DFT results

* ZnTiN2 (zinc titanium nitride) in I-42d: RS-DDH calculated widest band gap in the vicinity of the Fermi level 2.703 eV, calculated ε(lowest unoccupied) − ε(highest occupied) 2.703 eV
* InAu(001) surface in Cmcm, film thickness 8.5 Å: HSE calculated VBM–CBM gap 0.00 eV [experimental value: bulk InAu (phase not stated): band gap = 0 eV (a metal, no gap)]
* Cu3Nb2O8 in P-1: HSE (remark: not the ground state) calculated VBM–CBM gap 2.86 eV [experimental value: Cu3Nb2O8 (P-1): band gap = 2.5 eV (film, 145 nm, 295 K, UV-vis absorption edge)]
* SnCa3 in P63/m, neutral Sn-site vacancy (VSn), 24-atom cell, Ca-rich growth conditions: r²SCAN defect formation energy 1.42 eV
* CoC4N6 (cobalt dicyanamide) in P42/mnm: r2SCAN+rVV10 strong-absorption onset (α = 10 μm⁻¹) 2.597 eV, reflectance at 589 nm 11.37 %, n(589 nm) 2.017, extinction coefficient k at 589 nm 0.028, n(193 nm) 2.088, extinction coefficient k at 193 nm 1.483
* Cu2AgNi(11-20) surface in R-3m, film thickness 3.9 Å: GGA-PBEsol mean nearest-neighbour (NN) spacing 2.438 Å, vertical distance between the film's topmost and bottommost nuclei 2.945 Å, shortest interatomic contact 2.190 Å
* Pb6S4SeTe in Cm, neutral Pb-site vacancy (VPb) (next to 3 S and 2 Te), supercell size: 36 atoms, reference: pure elements: PET-OMAD-S (machine-learned potential) (remark: doubtful: it includes the strain energy of another functional's geometry) defect formation energy 2.02 eV
* Mo13Ti3 in Amm2, neutral Mo on the Ti site (MoTi) (next to 11 Mo and 3 Ti), 32-atom cell, Ti-rich growth conditions: GGA-PBEsol defect formation energy 0.45 eV
* YLaNa2Se4 in P2/m, substitutional Br impurity at the Se site (BrSe) (next to 1 La, 3 Na and 2 Y), on 1 of 16 sublattice sites: LDA (remark: doubtful) net spin magnetization integrated over the cell 0.000 Bohr magnetons, largest single-site spin moment (m_max) 0.000 Bohr magnetons
* V2CaO5 in P21/m: LC-ωPBE calculated ε(lowest unoccupied) − ε(highest occupied) 9.343 eV, largest single-site spin moment (m_max) 0.761 Bohr magnetons
* Ir3ZrMg2(010) surface in Cmmm, film thickness 6.7 Å: r²SCAN mean nearest-neighbour (NN) spacing 2.642 Å, vertical distance between the film's topmost and bottommost nuclei 4.975 Å, shortest interatomic contact 2.572 Å
* Ti4AuZn in P4/mmm, W substituting for Ti (next to 8 Ti and 4 Zn), 1 in 16: rVV10 N(E) within ~0.4 eV of E_F 0.884 states/eV per atom
* Al4Ni3Ru3Nb2 in P1, neutral Al-site vacancy (VAl) (next to 5 Al, 1 Nb, 4 Ni and 4 Ru), supercell size: 36 atoms, reference: pure elements: r²SCAN defect formation energy 2.79 eV
* Ni8PtCoMn2 in P2/m, substitutional Al impurity at the Ni site (AlNi) (site 2 of 5), 12.5% Al-doped: HSE N(E) within ~0.4 eV of E_F 0.245 states/eV per atom, near-E_F spin polarization -21.99 %, net spin magnetization integrated over the cell 15.63 Bohr magnetons, largest single-site spin moment (m_max) 4.015 Bohr magnetons
* FeCsF4 in P4/nmm, substitutional Ba impurity at the Cs site (BaCs) (site 2 of 2), on 1 of 4 sublattice sites: GAM (remark: not the ground state) net spin magnetization integrated over the cell 19 Bohr magnetons, largest single-site spin moment (m_max) 4.101 Bohr magnetons
* PtCaP in Pmc21: GGA-PBEsol average volume per atom 19.3 Å³ per atom